1. Zr6SiGeO16 (C2, #5): rigid-ion Morse (force field) bulk elastic modulus 246 GPa
2. In2Si2O7 (C2/m), -1.5% biaxial strain in the (100) plane: DFT (LDA) theoretical energy gap 3.13 eV
3. ZrSSe (C2/m, #12), [010] axis strained uniaxially by +1.5%: PET-OMat-S+D3(BJ) (machine-learned potential) min. optical phonon freq. at Γ (imag. as negative) 66.99 cm-1
4. SnGeO2 (Cm): rev-vdW-DF2 theoretical minimum direct band gap 1.865 eV
5. ordered Cd0.5Hg0.5S (R3m, #160): r2SCAN+D4 theoretical energy gap 0.53 eV
6. La2YAl3O9 (Cmmm), +0.8% biaxial strain in the (001) plane: DFT-PBE theoretical energy gap 3.10 eV
7. rock-salt RbCl (Fm-3m), +3% biaxial strain in the (001) plane, other dimensions held: DFT-PBEsol theoretical minimum direct band gap 4.701 eV; vs lab value: unstrained RbCl (rocksalt, Fm-3m): band gap = 8.2 eV (80 K, direct, Γ15(3/2)-Γ1 interband threshold, optical absorption)
8. HgO (P63mc): PBEsol+D3(BJ) (remark: doubtful: it relaxed to a cell whose proportions differ from the given one's by over 8%) cell volume per atom 16.4 Å^3/atom; vs lab value: HgO (Imm2): volume = 16.13 Å³/atom (diffraction)
9. Cd2AgAl (F-43m, #216): DFT-PBE enthalpy of formation 0.13 eV per atom
10. ordered Ti0.5Hf0.5O2 (Cmmm, #65), under biaxial strain of +0.8% in the (001) plane: GLLB-SC theoretical energy gap 4.22 eV; vs lab value: Ti0.5Hf0.5O2 (orthorhombic, Pbcn): optical gap = 3.42 eV (film, annealed, indirect allowed transition, XPS Hf:Ti 0.38:0.62, optical absorption)
11. Zr2VRu3Si3 (Amm2): DFT-PBEsol (remark: doubtful: it includes the strain energy of another functional's geometry) enthalpy of formation -0.80 eV per atom
12. MgCd2ZnTe4 (Pm, #6), under 4.5 GPa pressure: GLLB-SC electron effective mass m* 0.14 m₀
13. ordered Ge1.5Si1.5N4 (C2, #5): DFT-PBE cell volume per atom 10.6 Å^3/atom
14. ordered Sn0.5Si0.5O2 (F-43m, #216): DFT-PBEsol min. optical phonon freq. at Γ (imag. as negative) -117.3 cm-1, mean electronic dielectric constant ε_∞ 2.234, long-wavelength refractive index n_∞ averaged over polarisation directions 1.495, n_e − n_o 0.000
15. In3GaSe2S2 (P3m1), -4.5% biaxial strain in the (0001) plane: PET-OMAD-S+D3(BJ) (machine-learned potential) strain energy 33.68 meV/atom, mean in-plane stress σ_∥ (positive = tensile) -5.196 GPa
16. InNO4 (P3221), -3% uniaxial strain along [11-20]: DFT-PBE strain energy 4.096 meV/atom, uniaxial normal stress (compression negative) -3.987 GPa
17. alpha-cristobalite SiO2 (P4_12_12, #92): MACE-MPA-0+D3(BJ) (machine-learned potential) relative total energy (P3121 phase taken as zero) 11.16 meV/atom
18. InGaPSb (Pmn2_1, #31): SevenNet-0 (machine-learned potential) enthalpy of formation -0.18 eV per atom
19. SnZrSe4 (I-4, #82): DFT-PBE theoretical energy gap 0.90 eV
20. SnPbZrTiO6 (Imm2, #44): SCAN theoretical minimum direct band gap 2.491 eV
21. AlGa5Se6, 2D form: DFT-r2SCAN (remark: doubtful) IP 6.03 eV
22. tetragonal PbTiO3: DFT-PBE (remark: doubtful) n_e − n_o -0.065
23. Ta2W2Ge3Si5 (Pm, #6), [001] axis strained uniaxially by +1.2%: DFT-r2SCAN near-Fermi-level density of states (DOS, window half-width ≈ 0.4 eV) 0.243 states/eV per atom, strain energy 2.568 meV/atom, uniaxial normal stress (compression negative) 4.837 GPa
24. TaNbC2 (P-6m2), +0.8% biaxial strain in the (0001) plane: SevenNet-l3i5 (machine-learned potential) (remark: without LO-TO splitting) top zone-centre optical mode 615 cm-1